DFT results

At the GGA-PBEsol level, Lu1 Mg1 N1 O1 (space group P4/mmm) shows a volume of 11.8 Å³/atom.
According to GGA-PBEsol, Ni1 Sn4 (space group Ccce) has a volume of 22.2 Å³/atom.
According to GGA-PBEsol, Li3In2 (space group R-3m) has a volume of 18.4 Å³/atom. As measured, it has a volume of 19.18 Å³/atom (diffraction).
According to GGA-PBEsol, Al3 As2 P1 (space group I4̄m2) has a volume of 22.1 Å³/atom.
At the PET-MAD-S 1.6 (machine-learned potential) level, Te (space group Pm3̄m) shows a volume of 32.5 Å³/atom. In experiments on Te (P3121), the volume is 34.00 Å³/atom (diffraction).
According to GGA-PBEsol, C1 Ge1 Nb3 (space group Cmcm) has a volume of 14.4 Å³/atom.
According to GGA-PBEsol, Ag1 Hf1 (space group P4/nmm) has a volume of 18.8 Å³/atom.
At the GGA-PBEsol level, K6H4ClF (space group C2/m) shows a volume of 23.0 Å³/atom.
At the GGA-PBEsol level, Ba1 Ge4 Pd4 (space group I4/m) shows a volume of 19.5 Å³/atom.
At the OFR2 level, O5 Ta2 (space group C2/m) (remark: doubtful: it relaxed to a cell whose proportions differ from the given one's by over 8%) shows a volume of 17.3 Å³/atom. In experiments on O5 Ta2 (Pmmm), the volume is 12.73 Å³/atom (diffraction).
According to optPBE-vdW, Ba1 Bi2 Cu2 S6 Sr1 (space group Amm2) has a volume of 23.9 Å³/atom.
According to rVV10, Hf1 S2 Te2 W1 (space group Cm) has a volume of 24.3 Å³/atom.
At the EAM (force field) level, Ag3Au3Cu (space group Imm2) shows a volume of 16.2 Å³/atom.
According to GGA-PBEsol, F6 Ge1 Tl2 (space group Fm3̄m) has a volume of 17.0 Å³/atom.
According to r²SCAN, Ag1 Cu1 Rb2 S4 Zn2 (space group C2/m) has a volume of 24.1 Å³/atom.
At the GGA-PBEsol level, Au3 Cu1 Mg2 (space group Cmmm) shows a volume of 16.1 Å³/atom.
According to GGA-PBEsol, Cd3MgS4 (space group Cm) has a volume of 24.2 Å³/atom.
At the GGA-PBEsol level, Ba1 Fe1 N3 (space group C2/m) shows a volume of 18.2 Å³/atom.
According to rVV10, S5 Ta1 Te1 Zr2 (space group Cm) has a volume of 23.7 Å³/atom.
At the EAM (force field) level, Co5 Fe3 Pt1 (space group Imm2) shows a volume of 11.5 Å³/atom.
According to r2SCAN+D3(BJ), Sb2SSeTe (space group Cm) has a volume of 28.4 Å³/atom.
At the MACE-MPA-0 (machine-learned potential) level, Al6 As1 N5 (space group P31m) shows a volume of 12.2 Å³/atom.
According to GGA-PBEsol, O2 V1 (space group P1̄) has a volume of 11.4 Å³/atom. In the lab, O2 V1 (P21/c) shows a volume of 9.84 Å³/atom (diffraction).
According to GGA-PBEsol, Hf1 Mg1 Zn1 Zr1 (space group P4mm) has a volume of 19.6 Å³/atom.
At the MEAM (force field) level, Ni1 Pt3 (space group I4/mmm) shows a volume of 14.1 Å³/atom.
According to PET-MAD-S 1.6 (machine-learned potential), Al5 Hf1 Rh2 (space group I4/mmm) has a volume of 15.3 Å³/atom.
According to r²SCAN, TaMoSi (space group Ima2) has a volume of 15.2 Å³/atom.
According to GGA-PBEsol, Co1 Ge1 La1 N1 (space group P4/nmm) has a volume of 15.5 Å³/atom.
At the GGA-PBEsol level, Al2 Cu4 Y1 (space group I4/mmm) shows a volume of 14.5 Å³/atom.
At the GGA-PBEsol level, Co2 Fe3 Ni5 (space group P2/m) shows a volume of 10.6 Å³/atom.
At the GGA-PBEsol level, Hf1 Mo1 O4 (space group Cmmm) shows a volume of 11.9 Å³/atom.
At the r²SCAN level, Cs1 F6 K1 Rh1 (space group P3m1) shows a volume of 16.9 Å³/atom.